Calculated properties

elemental nitrogen (N) in Immm, orthorhombic, at 6 GPa; DFT (r2SCAN); computed E_gap 6.8 eV [experiment: N2 (Pa-3): optical gap = 8.5 eV (film, 6 K, VUV absorption)]
Cd5S3Te2 in Imm2, orthorhombic, +1.5% biaxial strain in the (010) plane, other dimensions held; DFT (LDA) (remark: doubtful: the gap is so narrow that the bands may be crossed or inverted); computed E_gap 0.1 eV [experiment: CdS0.6Te0.4 (alloy): optical gap = 1.54 eV (film, direct allowed transition, Tauc plot)]
Al3In2NP4 in R3m, rhombohedral, on the lattice of Ga2Al3NP4; evGW0@r²SCAN; computed E_gap 0.8 eV
AsSbSc2 in R-3m, rhombohedral, +1.5% biaxial strain in the (10-10) plane; hybrid DFT (HSE06); computed E_gap 0.0 eV
BaRhRuSn2 in P4/nmm, tetragonal; hybrid DFT (HSE06); computed E_gap 0.0 eV
Pd2PtYb in P4/mmm, tetragonal, -0.8% biaxial strain in the (001) plane; r²SCAN+D3(BJ)-ATM; computed E_gap 0.0 eV
Al2AsGa4N3P2 in R3, rhombohedral, +1.6% biaxial strain in the (0001) plane; hybrid DFT (HSE06); computed E_gap 0.0 eV
Ge7Pb in P-4m2, tetragonal; HSEsol; computed E_gap 0.0 eV